KScH2As2O8 (C2/c): theory against experiment

### Volume
| source | value | notes |
|---|---|---|
| r2SCAN | 13.77 Å³/atom | calculated |
| r²SCAN+rVV10 | 13.47 Å³/atom | calculated |
| experiment | 13.69 Å³/atom | 293 K, diffraction |